DFT results

Task: estimate the PBE+U result for the sodium manganese ruthenium oxide NaMn₃Ru₄O₁₂ (Im3̄).
Answer: lattice constant a 7.558 Å

Task: estimate the PBEsol result for Ru3Co (P-6m2).
Answer: lattice constant a 2.659 Å, lattice constant c 8.277 Å, density 11.86 g/cm³ and mean distance to the nearest neighbour 2.559 Å

Q: What does PBEsol give for C1 N1 Nb1 V1 (P3m1)?
A: The lattice constant a is 2.884 Å, the lattice constant c is 5.475 Å, the density is 7.151 g/cm³ and the mean distance to the nearest neighbour is 2.126 Å.

Task: estimate the PBE result for Cu2InGaS4 (I-4) (-1% biaxial strain in the (001) plane).
Answer: lattice constant a 5.417 Å, lattice constant c 11.09 Å, density 4.491 g/cm³, mean distance to the nearest neighbour 2.340 Å, shortest distance from Cu to its first shell of neighbours 2.313 Å and longest distance from Cu to its first shell of neighbours 2.325 Å

Q: What does PBE give for BiSbO4 (Cmmm)?
A: The lattice constant a is 7.190 Å, the lattice constant b is 7.438 Å, the lattice constant c is 3.320 Å, the density is 7.383 g/cm³, the mean distance to the nearest neighbour is 2.077 Å and the shortest distance from O to its first shell of neighbours is 1.976 Å.

Q: What does PBEsol give for Fe3Ga3N4Cl4 (Imm2) (+1.6% biaxial strain in the (001) plane)?
A: The lattice constant a is 6.498 Å, the lattice constant b is 6.582 Å, the lattice constant c is 9.553 Å, the density is 4.670 g/cm³, the mean distance to the nearest neighbour is 2.045 Å and the shortest distance from N to its first shell of neighbours is 1.900 Å.

Q: What does PBE give for WMoN2 (P63/mmc) (+0.75% biaxial strain in the (0001) plane)?
A: The lattice constant a is 2.876 Å, the lattice constant c is 11.47 Å, the density is 12.44 g/cm³, the mean distance to the nearest neighbour is 2.183 Å, the shortest distance from N to its first shell of neighbours is 2.172 Å and the longest distance from N to its first shell of neighbours is 2.217 Å.

Task: estimate the PBE result for the samarium hafnium silicide SmHfSi (I4/mmm) (at 2 GPa).
Answer: lattice constant a 4.172 Å, lattice constant c 15.99 Å, density 8.519 g/cm³, mean distance to the nearest neighbour 2.917 Å, shortest distance from Si to its first shell of neighbours 2.822 Å and longest distance from Si to its first shell of neighbours 3.215 Å

Q: What does PBE give for Pb3SSe2 (Immm)?
A: The lattice constant a is 4.344 Å, the lattice constant b is 6.156 Å, the lattice constant c is 13.04 Å, the density is 7.728 g/cm³, the mean distance to the nearest neighbour is 3.047 Å and the shortest distance from S to its first shell of neighbours is 3.015 Å.

Task: estimate the LDA result for C5 Ge1 Si6 (P3m1).
Answer: lattice constant a 3.043 Å, lattice constant c 17.27 Å, density 3.612 g/cm³ and mean distance to the nearest neighbour 1.920 Å

Task: estimate the PBEsol result for the scandium lead niobium oxide ScPb₂NbO₆ (P4/mmm).
Answer: lattice constant a 4.037 Å, lattice constant c 8.119 Å, density 8.134 g/cm³ and mean distance to the nearest neighbour 2.133 Å

Task: estimate the PBEsol result for the sodium lanthanum manganese oxide NaLaMn₂O₆ (P4/mmm) (remark: not the ground state).
Answer: lattice constant a 3.746 Å, lattice constant c 7.594 Å, density 5.732 g/cm³, mean distance to the nearest neighbour 2.018 Å, shortest distance from La to its first shell of neighbours 2.582 Å and longest distance from La to its first shell of neighbours 2.649 Å

Task: estimate the PBE+U result for the cesium sodium cobalt oxide CsNaCoO₂ (Cccm).
Answer: lattice constant a 9.811 Å, lattice constant b 10.36 Å and lattice constant c 6.761 Å

Task: estimate the PBE+D3(BJ) result for Bi2 Sb2 Se3 Te3 (R3m).
Answer: lattice constant a 4.206 Å, lattice constant c 58.29 Å, density 7.147 g/cm³, mean distance to the nearest neighbour 2.982 Å, shortest distance from Bi to its first shell of neighbours 2.885 Å and longest distance from Bi to its first shell of neighbours 3.059 Å

Task: estimate the PBE result for PtNi3GeSi3 (Pm).
Answer: lattice constant a 5.341 Å, lattice constant b 3.447 Å, lattice constant c 5.836 Å, density 8.161 g/cm³, mean distance to the nearest neighbour 2.342 Å and β of the conventional cell 90.33 °

Task: estimate the PBEsol result for the titanium bismuth iron oxide TiBiFe₂O₆ (R3) (remark: not the ground state).
Answer: lattice constant a 5.295 Å, lattice constant c 14.19 Å, density 6.717 g/cm³ and mean distance to the nearest neighbour 1.979 Å

Task: estimate the PBE result for the holmium manganese indium selenide HoMn₃InSe₆ (P1).
Answer: lattice constant a 7.314 Å, lattice constant b 7.400 Å and lattice constant c 7.708 Å

Task: estimate the r2SCAN result for NaLaSn2O6 (Fm-3m) (at 2.5 GPa).
Answer: lattice constant a 8.027 Å, density 6.361 g/cm³, mean distance to the nearest neighbour 2.173 Å, shortest distance from Na to its first shell of neighbours 2.838 Å, longest distance from Na to its first shell of neighbours 2.838 Å and change in volume -1.359 %

Task: estimate the PBEsol result for a two-dimensional (2D) nanosheet of Bi1 Br1 S1.
Answer: lattice constant a 4.081 Å, lattice constant b 5.514 Å, mean distance to the nearest neighbour 2.823 Å, height between the outermost atoms 6.472 Å, shortest distance from Bi to its first shell of neighbours 2.787 Å and longest distance from Bi to its first shell of neighbours 2.893 Å

Task: estimate the r2SCAN result for the silver arsenide Ag₃As (Pmm2) (-2% biaxial strain in the (001) plane).
Answer: lattice constant a 2.928 Å, lattice constant b 4.599 Å, lattice constant c 5.259 Å, density 9.345 g/cm³, mean distance to the nearest neighbour 2.841 Å and shortest distance from As to its first shell of neighbours 2.830 Å

Task: estimate the LDA result for the scandium indium nitride ScInN₂ (P3m1).
Answer: lattice constant a 3.511 Å, lattice constant c 5.398 Å, density 5.412 g/cm³ and mean distance to the nearest neighbour 2.094 Å

Task: estimate the r2SCAN+D3(BJ) result for beta-GeBr₄ (+4.5% biaxial strain in the (001) plane).
Answer: lattice constant a 10.59 Å, lattice constant b 7.047 Å, lattice constant c 10.04 Å, density 3.567 g/cm³, mean distance to the nearest neighbour 2.282 Å and shortest distance from Ge to its first shell of neighbours 2.280 Å
Experiment gives GeBr4 (P21/c) a = 10.183, b = 6.779, c = 10.292 Å (single crystal, 93 K, single-crystal X-ray diffraction, on the paper's own axes).

Task: estimate the PBEsol result for In3Ga3NAs5 (Pm) (-1.6% uniaxial strain along [001]).
Answer: lattice constant a 7.022 Å, lattice constant b 4.036 Å, lattice constant c 9.640 Å, density 5.727 g/cm³, mean distance to the nearest neighbour 2.324 Å and shortest distance from N to its first shell of neighbours 1.948 Å

Task: estimate the PBE result for the magnesium tin sulfide Mg₂SnS₄ (Pnma) (+2.4% uniaxial strain along [010]).
Answer: lattice constant a 12.98 Å, lattice constant b 7.777 Å, lattice constant c 6.249 Å, density 3.111 g/cm³, mean distance to the nearest neighbour 2.458 Å and shortest distance from Sn to its first shell of neighbours 2.391 Å
Experimentally, Mg2SnS4 (Pnma) has a = 12.967, b = 7.511, c = 6.226 Å (single crystal, 296 K, single-crystal X-ray diffraction, on the paper's own axes). Experimentally, unstrained Mg2SnS4 (orthorhombic, Pnma) has a density of 3.237 g/cm³ (single crystal, calculated from X-ray cell).

Task: estimate the PBEsol result for the tantalum vanadium gallium germanide Ta₃V₃GaGe (R3).
Answer: lattice constant a 7.022 Å, lattice constant c 8.453 Å, density 11.56 g/cm³, mean distance to the nearest neighbour 2.529 Å, shortest distance from Ga to its first shell of neighbours 2.739 Å and longest distance from Ga to its first shell of neighbours 2.808 Å

Task: estimate the LDA result for intermetallic MnFe₂Ni (P4/mmm) (remark: doubtful).
Answer: lattice constant a 2.408 Å, lattice constant c 6.895 Å, density 9.361 g/cm³, mean distance to the nearest neighbour 2.398 Å, shortest distance from Mn to its first shell of neighbours 2.395 Å and longest distance from Mn to its first shell of neighbours 2.408 Å

Q: What does PBEsol give for Ge3 Si1 Ti2 (C222) (+2% biaxial strain in the (001) plane)?
A: The lattice constant a is 5.030 Å, the lattice constant b is 8.616 Å, the lattice constant c is 8.611 Å, the density is 6.082 g/cm³, the mean distance to the nearest neighbour is 2.577 Å and the shortest distance from Ge to its first shell of neighbours is 2.570 Å.

Task: estimate the PBEsol result for TeMoS6 (P4/mmm) (at 5 GPa).
Answer: lattice constant a 4.719 Å, lattice constant c 9.504 Å, density 3.264 g/cm³, mean distance to the nearest neighbour 2.318 Å and mean distance from the S site to its 2 nearest neighbours 2.365 Å

Q: What does LDA give for intermetallic MnPtGa (P6₃/mmc)?
A: The lattice constant a is 4.260 Å, the lattice constant c is 5.252 Å, the density is 12.87 g/cm³, the mean distance to the nearest neighbour is 2.515 Å, the shortest distance from Mn to its first shell of neighbours is 2.626 Å and the longest distance from Mn to its first shell of neighbours is 2.788 Å.
In the lab, it shows a = 4.331, c = 5.574 Å (300 K, neutron powder diffraction).

Task: estimate the PBEsol result for KCrO2 (C2/m) (-1% biaxial strain in the (100) plane).
Answer: lattice constant a 5.237 Å, lattice constant b 3.019 Å, lattice constant c 6.091 Å, density 4.421 g/cm³, mean distance to the nearest neighbour 2.154 Å and shortest distance from O to its first shell of neighbours 2.014 Å

Q: What does PBEsol give for intermetallic NbRh (P4/mmm)?
A: The lattice constant a is 2.828 Å, the lattice constant c is 3.831 Å, the density is 10.61 g/cm³ and the mean distance to the nearest neighbour is 2.769 Å.
Measurements on it find a = 2.842, c = 3.809 Å (diffraction).

Task: estimate the r2SCAN result for InGaO3 (R-3) (+0.5% biaxial strain in the (0001) plane).
Answer: lattice constant a 5.264 Å, lattice constant c 14.08 Å, density 6.856 g/cm³, mean distance to the nearest neighbour 1.993 Å, shortest distance from Ga to its first shell of neighbours 1.963 Å and longest distance from Ga to its first shell of neighbours 2.075 Å